GGA-PBEsol predicts that tetragonal Fe2BaAs2 (I4/mmm) has a cell volume per atom of 18.8 Å3/atom. Experimentally, it has a volume of 20.43 Å³/atom (293 K, diffraction).

rev-vdW-DF2 predicts that SnCdO2 (Cm) has a cell volume per atom of 15.6 Å3/atom.